First-principles data

Q: What does DFT-r2SCAN give for Hf2N6Sc3Ti in C2/m?
A: The bulk modulus is 244 GPa.

Task: estimate the r2SCAN+rVV10 result for La3NPtTe in P21/m.
Answer: bulk modulus 44 GPa

Q: What does DFT-r2SCAN give for CrGaMgS4 in Imma?
A: The bulk modulus is 85 GPa.

Q: What does DFT-r2SCAN give for Al7InLa8O24 in Pm-3m?
A: The bulk modulus is 204 GPa.

Task: estimate the DFT-r2SCAN result for Ti4VCo3 in Pmmm.
Answer: bulk modulus 141 GPa

Q: What does DFT-r2SCAN give for Hf4Ru7Ge6 in Im-3m?
A: The bulk modulus is 210 GPa.

Q: What does DFT-r2SCAN give for AgMgYZn in F-43m?
A: The bulk modulus is 69 GPa.

Task: estimate the DFT-r2SCAN result for TbH3 in Fm-3m.
Answer: bulk modulus 102 GPa
As measured, TbH3 (P-3c1) has a bulk modulus of 81 GPa (compression without pressure medium).

Task: estimate the DFT-r2SCAN result for CuHf3 in P4/mmm.
Answer: bulk modulus 119 GPa

Q: What does DFT-r2SCAN give for TiW3 in Fm-3m?
A: The bulk modulus is 262 GPa.

Task: estimate the DFT-r2SCAN result for niobium phosphide (NbP) in P-6m2.
Answer: bulk modulus 192 GPa
When NbP (I41md) is measured, the bulk modulus is 207 GPa (synchrotron XRD in a diamond anvil cell).

Q: What does DFT-r2SCAN give for CrO6Y2 in I-42m?
A: The bulk modulus is 133 GPa.